Computed values

HSE06, as a correction to r2SCAN+rVV10 predicts that the (001) surface of monoclinic BaSrCdMoO6 (P21) (against: GaAs) (remark: from the mean of two faces 2.3 eV apart; about 1.6 eV more on a face of like energy) has an ionization energy (HSE06) of 5.89 eV and an electron affinity (EA) from the HSE06 hybrid functional of 2.10 eV. r2SCAN meta-GGA gives orthorhombic LaRh2B2 (Fddd) a V/N of 15.1 Å^3/atom. r2SCAN+rVV10 predicts that orthorhombic InGa3As3P (Pmn21) has a formation energy per atom of -0.41 eV per atom. r2SCAN+rVV10 predicts that tetragonal AgCu9Be5Si5Te20 (I-4) has a mass density of 5.68 g/cm³, a ΔE vs. competing phases of 9 meV per atom and an atomization energy per atom of 3.54 eV per atom. r2SCAN meta-GGA gives hexagonal SrBe3O4 (P-62c) a formation energy per atom of -2.99 eV per atom. r2SCAN meta-GGA gives hexagonal PbTa7O19 (P-6c2) a V/N of 12.5 Å^3/atom. G0W0 from r2SCAN (with r2SCAN's spin-orbit coupling added) gives tetragonal CaLaAlO4 (I4mm) a computed minimum direct band gap (G0W0+SOC) of 5.85 eV and a computed offset of the smallest direct gap above the band gap in G0W0 with SOC of 0.39 eV. r2SCAN meta-GGA gives hexagonal CsLi6Ti12B32 (P6/mmm) a mass density of 3.53 g/cm³, a ΔE vs. competing phases of 36 meV per atom, an atomization energy per atom of 6.00 eV per atom and a DOS at EF of 0.09 per eV per atom. r2SCAN+rVV10 predicts that the (100) surface of rock-salt MgS has an ionisation energy of 5.73 eV. r2SCAN meta-GGA gives the neutral oxygen vacancy (V_O) in monoclinic Dy5Os2O12 (C2/m) (remark: 4f moments left out) a change in net magnetic moment per vacancy of 0.00 μB. r2SCAN meta-GGA predicts that BaNb3O6 (P63/mcm) has a total magnetic moment per atom of 0.00 Bohr magnetons per atom. As measured, Mg3BN3 (P63/mmc) has a volume of 12.46 Å³/atom (diffraction). r2SCAN meta-GGA gives tetragonal Mg3BN3 (P4/mmm) a V/N of 10.6 Å^3/atom. r2SCAN+rVV10 gives triclinic TiZnAl17As19 (P1) a total magnetic moment per atom of 0.00 Bohr magnetons per atom. r2SCAN meta-GGA gives hexagonal Zr2Sn (P63/mmc) a V/N of 22.1 Å^3/atom. Experimentally, CaB2O4 (Pbcn) has a formation enthalpy of -2031 kJ/mol (298 K). r2SCAN+rVV10 predicts that CaB2O4 (Pbcn) has a formation energy per atom of -2.95 eV per atom. r2SCANh gives triclinic AgV2O6 (P-1) a largest local moment of 0.47 μB, a magnetization of 0.00 T and an energy of the lowest non-ferromagnetic order relative to the ferromagnetic state of -26 meV per magnetic atom.